r2SCAN, of the electrons alone, at long wavelengths run on phe-beryllium phosphorus nitride finished: RI = 2.052, optical anisotropy Δn = 0.022
r2SCAN+rVV10 run on cesium tin oxide (Cs2Sn2O3) (Pm-3m) finished: formation energy per atom = -1.6 eV/atom
r²SCAN run on Na2TlAgBr4 (P4/mmm) finished: net magnetic moment μ = 0.0 μ_B/atom
r²SCAN run on geikielite (magnesium titanate) finished: highest zone-centre vibrational wavenumber excluding the longitudinal-optical (LO) shift = 717 cm⁻¹, position of the strongest Raman peak between 120 and 400 cm⁻¹ = 324 cm⁻¹, absolute Raman efficiency of the dominant line in the 120–400 cm⁻¹ window = 123.9 10⁻⁹ per cm and steradian, Raman efficiency summed over all non-longitudinal modes between 120 and 400 cm⁻¹ = 445.9 10⁻⁹ per cm and steradian, integrated intensity of the strongest Raman peak between 120 and 400 cm⁻¹ relative to the whole spectrum = 13 %; vs observed: highest zone-centre phonon 714 cm⁻¹ (powder, 293 K, Raman spectroscopy)